{"compound": "FePtB", "space_group": "Cm, No. 8", "method": "GGA-PBE", "calculated Eg [eV]": 0.00}
{"compound": "3C-Ag", "method": "DFT-LDA", "average volume per atom [A^3/atom]": 16.0, "experiment": "volume 17.05 Å³/atom (293 K, diffraction)"}
{"compound": "B3Al3P5As", "space_group": "Pmm2, No. 25", "method": "WC", "calculated Eg [eV]": 0.56}
{"compound": "Ir2P", "space_group": "Fm-3m, No. 225", "method": "GGA-PBEsol", "elastic constant C44 [GPa]": 54.39, "ħω_p (directional average) [eV]": 7.782, "ρ0λ averaged over transport directions [10⁻¹⁶ Ω m²]": 9.171, "Hill-averaged Poisson ratio": 0.347, "polycrystalline P-wave velocity [km/s]": 5.249, "polycrystalline transverse sound velocity [km/s]": 2.538}
{"compound": "LuIn2GaO6", "space_group": "R3", "method": "GGA-PBE", "formation energy per atom [eV atom⁻¹]": -2.12}
{"compound": "NbRu3Al2", "space_group": "P-3m1", "method": "PET-OMat-S (machine-learned potential)", "elastic constant C44 [GPa]": 104.2, "Hill-averaged Poisson ratio": 0.294, "polycrystalline P-wave velocity [km/s]": 6.391, "polycrystalline transverse sound velocity [km/s]": 3.454, "Debye temperature from elastic wave velocities [K]": 471.4}
{"compound": "Na2CaSiO4", "space_group": "I-42m, No. 121", "method": "r2SCAN+rVV10", "mh* (harmonic average over directions) [m_e]": 3.960}
{"compound": "GeSiO4", "space_group": "C2, No. 5", "system": "+1.6% biaxial strain parallel to (001)", "method": "GLLB-SC", "calculated Eg [eV]": 7.89}
{"compound": "Ba3Ti2SnO9", "space_group": "Cm", "method": "revPBE", "calculated min. direct gap [eV]": 2.630}
{"compound": "InGaAl2Se6", "space_group": "R3, No. 146", "system": "+2% strain applied along the [11-20] axis", "method": "WC", "average volume per atom [A^3/atom]": 22.5}
{"compound": "Sc2InAlN4", "space_group": "Pmmm, No. 47", "system": "-1.5% biaxial strain parallel to (001)", "method": "GGA-PBEsol", "average volume per atom [A^3/atom]": 10.7}
{"compound": "clausthalite (PbSe)", "system": "-1.6% biaxial strain parallel to (001)", "method": "GFN1-xTB (tight binding)", "average volume per atom [A^3/atom]": 25.2, "experiment": "unstrained PbSe (Fm-3m): volume 28.71 Å³/atom (diffraction)"}